First-principles data

Y2Sc2AlN5 [R3m] was studied in PBEsol, where its V/N equals 11.8 Å³ per atom.

Within PBE0@PBE, In8Te3Se3S2 [Pm] is found to have a calculated E_g (direct) of 1.566 eV.

Ge3C [P3m1] was studied in GFN1-xTB (tight binding) (remark: without LO-TO splitting), where its ω_max(Γ) equals 559 cm^-1.

Within rev-vdW-DF2, WMoSe4 [P-6m2] is found to have a crystallographic density D_x of 8.020 g/cm³, a nearest-neighbor distance averaged over all atoms of 2.543 Å, a lattice constant a of 3.302 Å, a c of 13.06 Å and a ⟨d_NN⟩ (Se site, 3-fold coordination) of 2.543 Å.

Within PET-MAD-S 1.6+D3(BJ) (machine-learned potential), a sheet of As2Te3 (+0.75% uniaxial strain along a shortest lattice vector) (remark: without LO-TO splitting) is found to have an ω_max(Γ) of 211 cm^-1.

Within TPSS, WMo3S8 [P-6m2] is found to have a calculated electronic band gap of 0.86 eV.

Mo [Im-3m] (at 20 GPa) was studied in LDA (VWN), where its electronic density of states near the Fermi level (within about 0.2 eV) equals 0.617 states/eV per atom and its Fermi-surface average of v_F equals 8.350 10⁵ m/s.

Na2Al2SiPb [P4mm] was studied in LDA (remark: doubtful), where its electronic density of states near the Fermi level (within about 0.2 eV) equals 0.199 states/eV per atom.

Within EAM (force field), L12 FeCu3 [Pm-3m] (remark: not the ground state) is found to have a G_H of 40.49 GPa, a Young's modulus (Voigt–Reuss–Hill average) of 110.0 GPa, a c11 of 152.1 GPa, a c12 of 119.0 GPa, a c44 of 72.64 GPa and a Poisson's ratio (Voigt–Reuss–Hill average) of 0.359.

CoAgAl [P3m1] (+2.4% biaxial strain in the (0001) plane, other dimensions held) was studied in r2SCAN, where its electronic density of states near the Fermi level (within about 0.2 eV) equals 0.434 states/eV per atom, its Fermi-surface average of v_F equals 4.802 10⁵ m/s, its spin polarisation near the Fermi level equals -15.05 %, its largest local magnetic moment (spin contribution) equals 1.700 μB, its strain-induced change in total energy equals 14.68 meV per atom and its mean in-plane normal stress in the tension-positive convention equals 6.246 GPa.

Within PBE, AgAu2Sn [F-43m] is found to have a formation energy of -0.03 eV/atom.

Mg3Zn2O5 [C2/m] (+3% uniaxial strain along [001], other dimensions held) was studied in PBEsol, where its nearest-neighbor distance averaged over all atoms equals 2.126 Å, its shortest O nearest-neighbour distance equals 2.108 Å and its maximum first-shell bond length around oxygen equals 2.160 Å.

hexagonal WSi2 (-2% biaxial strain in the (11-20) plane) was studied in r2SCAN, where its strain-induced change in total energy equals 19.44 meV per atom and its mean in-plane normal stress in the tension-positive convention equals -12.06 GPa.

Within PBE, Ga6Al2NP7 [Pm] (-0.8% biaxial strain in the (100) plane) is found to have a maximum first-shell bond length around phosphorus of 2.418 Å and a (100) out-of-plane strain of 0.481 %.

Within PBE, MnAgGe [I4/mmm] is found to have a net magnetization of 1.05 μB/atom.

In3AlB2P6 [Cm] (at 2.5 GPa) was studied in PBEsol, where its V/N equals 18.7 Å³ per atom.

Within MACE-MPA-0 (machine-learned potential), PdPtS2 [P-3m1] is found to have a frequency of the lowest Γ-point optical mode (negative values denote imaginary frequencies) of -54.64 cm^-1.

Within PBE+D3(BJ), ZrVS4 [P-3m1] (+1% biaxial strain in the (0001) plane) is found to have a calculated electronic band gap of 0.00 eV.

Within PBE, cubic perovskite KSnI3 [Pm-3m] is found to have a formation energy of -0.96 eV/atom.

VW2MoSi8 [P2/m] was studied in SCAN (remark: doubtful: it includes the strain energy of another functional's geometry), where its formation energy equals -0.35 eV/atom.

Within PBEsol, cubic perovskite TlGeI3 is found to have an incompressibility of 23 GPa.

Ta2Mo4CN5 [P3m1] (+2% biaxial strain in the (0001) plane) was studied in PBE, where its electronic density of states near the Fermi level (within about 0.4 eV) equals 0.416 states/eV per atom, its strain-induced change in total energy equals 16.01 meV per atom and its mean in-plane normal stress in the tension-positive convention equals 12.04 GPa.

Ca3CSe [Pm-3m] was studied in PBEsol, where its crystallographic density D_x equals 2.998 g/cm³, its nearest-neighbor distance averaged over all atoms equals 2.648 Å, its lattice constant a equals 4.891 Å and its ⟨d_NN⟩ (Se site, 12-fold coordination) equals 3.459 Å.

rock-salt MgS was studied in PBE (remark: without LO-TO splitting), where its ω_max(Γ) equals 227 cm^-1. In experiments on it, the highest zone-centre phonon is 240 cm⁻¹ (infrared spectroscopy).